Simulation summary

vdW-DF2 gives rock-salt LaTe (space group Fm-3m) an orientation-averaged shear modulus G of 19.1 GPa, a polycrystalline Young's modulus E of 50.4 GPa, an aggregate Poisson's ratio of 0.318, a c11 of 113 GPa, a c12 of 12.7 GPa and a c13 of 12.7 GPa.
As measured, MgFe2O4 (alloy, Fd-3m) has a shear modulus of 80.1 GPa (ultrasonics at 300 MPa). PBE0 gives inverse spinel magnesium ferrite (space group Imma) an orientation-averaged shear modulus G of 86.3 GPa, a polycrystalline Young's modulus E of 224 GPa and an aggregate Poisson's ratio of 0.300.
In experiments on NiF2 (P42/mnm), the shear modulus is 45.9 GPa (rutile, 300 K, Hill average from single-crystal elastic constants, ultrasonic pulse), the Poisson's ratio is 0.331 (rutile, 300 K, Hill average from single-crystal elastic constants, ultrasonic pulse), the C11 is 145 GPa (300 K, ultrasonic pulse superposition), the C12 is 110.4 GPa (300 K, ultrasonic pulse superposition) and the C13 is 90.9 GPa (300 K, ultrasonic pulse superposition). r2SCAN+D3 predicts that rutile NiF2 (space group P42/mnm) has an orientation-averaged shear modulus G of 40.1 GPa, a polycrystalline Young's modulus E of 109 GPa, an aggregate Poisson's ratio of 0.359, a c11 of 146 GPa, a c12 of 126 GPa and a c13 of 101 GPa.
In the lab, In2O3 (phase not stated) shows a Young's modulus of 160.03 GPa (film, 298 K, crystallised by plasma bombardment at -800 V bias, on glass, 30 nm indentation depth, nanoindentation). MS2 predicts that bixbyite indium oxide has an orientation-averaged shear modulus G of 60.4 GPa, a polycrystalline Young's modulus E of 161 GPa, an aggregate Poisson's ratio of 0.335, a c11 of 242 GPa, a c12 of 122 GPa and a c13 of 122 GPa.
vdW-DF3-opt2 predicts that 2H-tin disulfide (space group P3̄m1) has an orientation-averaged shear modulus G of 22.5 GPa, a polycrystalline Young's modulus E of 55.8 GPa, an aggregate Poisson's ratio of 0.239, a c11 of 122 GPa, a c12 of 32.5 GPa and a c13 of 14.7 GPa.
r2SCAN0 gives sylvanite (AuAgTe₄) an orientation-averaged shear modulus G of 18.5 GPa, a polycrystalline Young's modulus E of 46.6 GPa, an aggregate Poisson's ratio of 0.259, a c11 of 62.2 GPa, a c12 of 24.1 GPa and a c13 of 22.5 GPa.
Experiment gives CaZrO3 (Pnma) a Young's modulus of 180 GPa (ceramic). HSE06+D3 gives orthorhombic CaZrO3 (space group Pnma) an orientation-averaged shear modulus G of 98.5 GPa, a polycrystalline Young's modulus E of 248 GPa, an aggregate Poisson's ratio of 0.260, a c11 of 329 GPa, a c12 of 95.5 GPa and a c13 of 126 GPa.